Simulation summary

At the MACE-MPA-0 (machine-learned potential) level, Ba3Ga4O9 in R-3m (remark: without LO-TO splitting) shows a highest-frequency Γ mode without LO–TO splitting of 638 cm⁻¹.
At the PBEsol level, SrYB₂O₆ in R3̄ (remark: without LO-TO splitting) shows a highest-frequency Γ mode without LO–TO splitting of 1231 cm⁻¹.
According to r²SCAN, rhombohedral Ba$_{2}$BiSbO$_{6}$ (+2% (0001) biaxial strain, out-of-plane dimension fixed) (remark: without LO-TO splitting) has a highest-frequency Γ mode without LO–TO splitting of 644 cm⁻¹.
According to r²SCAN, chalcopyrite CuAlS2 in I-42d (remark: without LO-TO splitting) has a highest-frequency Γ mode without LO–TO splitting of 442 cm⁻¹. Measurements on CuAlS2 (I-42d) find a highest zone-centre phonon of 446 cm⁻¹ (single crystal, 300 K, Raman scattering).
At the r2SCAN+D3(BJ) level, HfSnS2Se2 in Cm (-3% uniaxial strain along [001]) (remark: without LO-TO splitting) shows a highest-frequency Γ mode without LO–TO splitting of 325 cm⁻¹.
At the PBEsol+D3 level, cubic BAs in F-43m (+3% uniaxial strain along [001], other dimensions held) (remark: without LO-TO splitting) shows a highest-frequency Γ mode without LO–TO splitting of 682 cm⁻¹. As measured, unstrained BAs (zinc blende, F-43m) has a highest zone-centre phonon of 697.7 cm⁻¹ (single crystal, Raman spectroscopy).
At the r²SCAN level, hexagonal SrIn$_{2}$P$_{2}$ in P6$_{3}$/mmc, No. 194 (remark: without LO-TO splitting) shows a highest-frequency Γ mode without LO–TO splitting of 285 cm⁻¹.
At the PET-OMat-S (machine-learned potential) level, orthorhombic Sn$_{2}$GeSi in Pmm2, No. 25 (remark: without LO-TO splitting) shows a highest-frequency Γ mode without LO–TO splitting of 325 cm⁻¹.
According to r²SCAN, hexagonal LiVTe$_{2}$ in P6$_{3}$/mmc, No. 194 (remark: without LO-TO splitting) has a highest-frequency Γ mode without LO–TO splitting of 332 cm⁻¹.
According to r2SCAN+D3(BJ), rhombohedral ScAs$_{3}$Te$_{6}$ in R3m, No. 160 (remark: without LO-TO splitting) has a highest-frequency Γ mode without LO–TO splitting of 260 cm⁻¹.
At the PBEsol level, triclinic SrAu$_{2}$SiSSe$_{3}$ in P1, No. 1 (remark: without LO-TO splitting) shows a highest-frequency Γ mode without LO–TO splitting of 478 cm⁻¹.
According to PBEsol, hexagonal V$_{4}$ZnAlN$_{2}$ in P$\bar{6}$m2, No. 187 (remark: without LO-TO splitting) has a highest-frequency Γ mode without LO–TO splitting of 653 cm⁻¹.
At the PBEsol level, tetragonal Ni$_{2}$CuAl in I4/mmm, No. 139 (+1% (001) biaxial strain, out-of-plane dimension fixed) (remark: without LO-TO splitting) shows a highest-frequency Γ mode without LO–TO splitting of 323 cm⁻¹.
At the PBEsol level, Ba2LaTaO6 in C2/m (at 5 GPa) (remark: without LO-TO splitting) shows a highest-frequency Γ mode without LO–TO splitting of 800 cm⁻¹.
According to PET-OMat-S (machine-learned potential), tetragonal HfAu$_{4}$ in I4/m, No. 87 (ε_[001] = +0.5%, uniaxial) (remark: without LO-TO splitting) has a highest-frequency Γ mode without LO–TO splitting of 130 cm⁻¹.
At the PET-OMAD-S (machine-learned potential) level, orthorhombic TiWN$_{2}$ in Pmm2, No. 25 (remark: without LO-TO splitting) shows a highest-frequency Γ mode without LO–TO splitting of 622 cm⁻¹.